{"compound": "rhombohedral GaLa2Ni", "space_group": "R3m", "method": "MACE-MPA-0 (machine-learned potential)", "remark": "doubtful: it relaxed to a cell whose proportions differ from the given one's by over 8%", "Hill-averaged shear modulus GH [GPa]": 20.27, "polycrystalline Young's modulus (Hill) [GPa]": 52.94, "c11 [GPa]": 89.54, "c12 [GPa]": 39.74, "c13 [GPa]": 30.53, "c33 [GPa]": 50.33}
{"compound": "orthorhombic Co2V", "space_group": "Immm", "method": "GGA-PBEsol", "bulk modulus K [GPa]": 241}
{"compound": "trigonal S2SeSn2Te", "space_group": "P3m1", "method": "HSE06+D3(BJ)", "remark": "without LO-TO splitting", "highest-frequency Γ mode without LO–TO splitting [cm^-1]": 330}
{"compound": "Sr2La2Ag2Se5S", "space_group": "C2/m", "method": "r²SCAN", "effective mass of electrons [m₀]": 0.46}
{"compound": "L10 CoPt", "space_group": "P4/mmm", "method": "AM05", "density of states N(E) averaged over approximately EF ± 0.2 eV [states/eV per atom]": 1.127, "mean carrier speed at the Fermi energy [10⁵ m/s]": 3.916, "degree of spin polarisation around EF [%]": -62.35, "highest spin magnetic moment among all atomic sites [μB]": 1.796, "experimental value": "ordered moment = 1.7 μB (for Co, on a powder)"}
{"compound": "rhombohedral B4Ir", "space_group": "R-3m", "method": "GGA-PBEsol", "theoretical bandgap energy [eV]": 0.0}
{"compound": "Tl2NaRhF6", "space_group": "Fm-3m", "method": "r²SCAN+rVV10", "theoretical minimum direct band gap [eV]": 2.370}
{"compound": "orthorhombic GaN3Sc2", "space_group": "Pmmn", "method": "B1WC", "theoretical minimum direct band gap [eV]": 1.831}
{"compound": "rhombohedral Al5AsSb4", "space_group": "R3m", "system": "at 3 GPa", "method": "HSE06", "remark": "without LO-TO splitting", "highest-frequency Γ mode without LO–TO splitting [cm^-1]": 380}
{"compound": "monoclinic S5TeZn6", "space_group": "Cm", "system": "-1% uniaxial strain along [010]", "method": "GGA-PBEsol", "energy relative to the unstrained structure [meV/atom]": 0.584, "uniaxial normal stress (compression negative) [GPa]": -0.913}
{"compound": "TiAu4", "space_group": "I4/m", "system": "-0.75% uniaxial strain along [100]", "method": "MACE-MPA-0 (machine-learned potential)", "softest optical mode frequency at q = 0 (negative if unstable) [cm^-1]": 58.73}
{"compound": "rhombohedral CN3Ti3V", "space_group": "R3m", "method": "GGA-PBEsol", "ΔEf [eV per atom]": -1.5}
{"compound": "trigonal CaCu2Pb2Sc", "space_group": "P-3m1", "system": "+0.5% biaxial strain in the (0001) plane", "method": "r²SCAN", "remark": "doubtful", "energy relative to the unstrained structure [meV/atom]": 0.743}
{"compound": "ScV3N4", "space_group": "Cmmm", "method": "GGA-PBEsol", "θD from the mean sound velocity [K]": 896.1}
{"compound": "tetragonal CaMgO8W2", "space_group": "I-4", "method": "LDA", "remark": "doubtful: the cell and its end members may not have kept one structure", "formation energy referenced to the I41/a phases of CaWO4 and MgWO4 [meV/atom]": 16.74}
{"compound": "orthorhombic RbHS (rubidium bisulfide)", "space_group": "Cmcm", "system": "+2% biaxial strain in the (001) plane, other dimensions held", "method": "r²SCAN", "softest optical mode frequency at q = 0 (negative if unstable) [cm^-1]": 45.20, "average high-frequency dielectric constant": 2.640, "directionally averaged long-wavelength refractive index": 1.625}